CsTmZnTe3 [No. 63] by vdW-DF2 → formation energy -1.13 eV per atom
xenotime TmPO4 by AM05, Reuss's bound, as under hydrostatic pressure → bulk modulus 147 GPa [experiment: bulk modulus = 135 GPa (zircon, high-pressure powder XRD)]
A15 Mo3Si by BEEF-vdW → isotropic shear modulus 130 GPa, isotropic Young's modulus 333 GPa, isotropic Poisson's ratio 0.275, elastic constant C11 466 GPa, elastic constant C12 137 GPa, elastic constant C13 137 GPa [experiment: Young's modulus = 304.11 GPa, C11 = 505 GPa (single crystal, nanoindentation)]
AlB2-type ZrB2 [No. 191] by SCAN → volume 10.2 Å³ per atom [experiment: volume = 10.18 Å³/atom (diffraction)]
calciotantite (CaTa4O11), based on the r2SCAN crystal structure by r2SCAN with independent particles and HSE06's gap → electronic permittivity 4.34
spinel CoCr2O4 [No. 227] by DFT (r2SCAN) → lattice constant a 8.315 Å [experiment: a = 8.328 Å (cubic spinel, ceramic, X-ray diffraction)]
melonite (NiTe2) by BLYP → net magnetic moment 0.00 μB per atom
Na3AlF6 [P21/c] by B3LYP → calculated band gap 9.30 eV
half-Heusler HfCoSb [No. 216] by optB86b-vdW → calculated least direct gap 1.89 eV
A15 Mo3Ga [Pm-3n] by SCAN → volume 15.0 Å³ per atom [experiment: volume = 15.11 Å³/atom (300 K, diffraction)]
delta-HfN by r2SCAN+D3 → lattice constant a 4.512 Å [experiment: a = 4.53 Å (cF8, powder, made by milling Hf in nitrogen)]
Ba4Ge3S9Cl2 [No. 173] by revPBE+D3 → volume 27.4 Å³ per atom [experiment: volume = 27.96 Å³/atom (293 K, diffraction)]